Computed values

* delafossite copper(I) ferrite: HSE calculated Eg 1.42 eV [measured: optical gap 1.47 eV (at an unstated temperature)]
* ZnCu7 in Fm-3m: OFR2 calculated Eg 0.00 eV
* carbon dioxide (CO2) in P4_2/mnm, under 2 GPa: PBEsol+D3(BJ)-ATM calculated Eg 6.59 eV
* NaCd2InS4 in Fmm2: DFT-LDA calculated Eg 1.27 eV
* SnTiSSe3 in Pm: rev-vdW-DF2 calculated Eg 0.00 eV
* lead monosulfide (PbS) in P6_3mc, (0001) plane strained biaxially by +2%: r2SCAN+rVV10 calculated Eg 0.48 eV [measured: unstrained PbS (phase not stated): band gap 0.4 eV (195 K)]
* C8H14O6S2 in P-1: r2SCAN+D3(BJ)-ATM calculated Eg 4.99 eV
* Rb2PdH6 in Fm-3m, (001) plane strained biaxially by -0.5%: GW (G₀W₀@r2SCAN) calculated Eg 6.15 eV